Calculated properties

## bixbyite diindium trioxide (space group Ia-3)
G0W0@HSE06 results
min. E_g^dir (G0W0, HSE06 start): 3.34 eV
E_g^dir − E_g (HSE06+G0W0): 0.00 eV
measured: band gap 2.8 eV (cubic, direct)

## Ga2GeS (space group I-42d)
G0W0@HSE06 results
min. E_g^dir (G0W0, HSE06 start): 1.79 eV
E_g^dir − E_g (HSE06+G0W0): 0.00 eV

## Li2B2Se5 (space group C2/c)
G0W0@HSE06 results
min. E_g^dir (G0W0, HSE06 start): 3.34 eV
E_g^dir − E_g (HSE06+G0W0): 0.22 eV

## DyWB4 (space group Pbam)
G0W0@HSE06 results
remark: 4f levels left out
min. E_g^dir (G0W0, HSE06 start): 0.58 eV
E_g^dir − E_g (HSE06+G0W0): 0.15 eV

## La3SbN2 (space group Pmmn)
G0W0@HSE06 results
min. E_g^dir (G0W0, HSE06 start): 0.32 eV
E_g^dir − E_g (HSE06+G0W0): 0.00 eV

## ordered CdSe0.8S0.2 (space group P3m1)
G0W0@HSE06 results
min. E_g^dir (G0W0, HSE06 start): 2.06 eV
E_g^dir − E_g (HSE06+G0W0): 0.00 eV

## BaPt2P3 (space group P21/c)
G0W0@HSE06 results
min. E_g^dir (G0W0, HSE06 start): 0.95 eV
E_g^dir − E_g (HSE06+G0W0): 0.42 eV

## ThOTe (space group P4/nmm)
G0W0@HSE06 results
min. E_g^dir (G0W0, HSE06 start): 2.09 eV
E_g^dir − E_g (HSE06+G0W0): 0.00 eV
measured: optical gap 1.45 eV (at an unstated temperature, by optical absorption, on a single crystal)

## pyrite-type zinc diselenide (space group Pa-3)
G0W0@HSE06 results
min. E_g^dir (G0W0, HSE06 start): 2.25 eV
E_g^dir − E_g (HSE06+G0W0): 0.32 eV

## Ba2PtH6 (space group Cmce)
G0W0@HSE06 results
min. E_g^dir (G0W0, HSE06 start): 3.35 eV
E_g^dir − E_g (HSE06+G0W0): 0.04 eV

## MgHgSe2 (space group Pmn21)
G0W0@HSE06 results
min. E_g^dir (G0W0, HSE06 start): 1.79 eV
E_g^dir − E_g (HSE06+G0W0): 0.03 eV

## Ba2As2Se5 (space group P21)
G0W0@HSE06 results
min. E_g^dir (G0W0, HSE06 start): 2.12 eV
E_g^dir − E_g (HSE06+G0W0): 0.05 eV
measured: band gap 1.45 eV (monoclinic Ba2As2Se5 type, powder, diffuse reflectance)

## Sr2Sc2O5 (space group Ima2)
G0W0@HSE06 results
min. E_g^dir (G0W0, HSE06 start): 5.73 eV
E_g^dir − E_g (HSE06+G0W0): 0.00 eV

## NaAgAl2Se4 (space group I-4)
G0W0@HSE06 results
min. E_g^dir (G0W0, HSE06 start): 3.66 eV
E_g^dir − E_g (HSE06+G0W0): 0.13 eV

## ordered PtSe0.25S0.75 (space group P-4m2)
G0W0@HSE06 results
min. E_g^dir (G0W0, HSE06 start): 1.70 eV
E_g^dir − E_g (HSE06+G0W0): 0.00 eV

## Mg2ZnTe3 (space group Cc)
G0W0@HSE06 results
min. E_g^dir (G0W0, HSE06 start): 3.63 eV
E_g^dir − E_g (HSE06+G0W0): 0.00 eV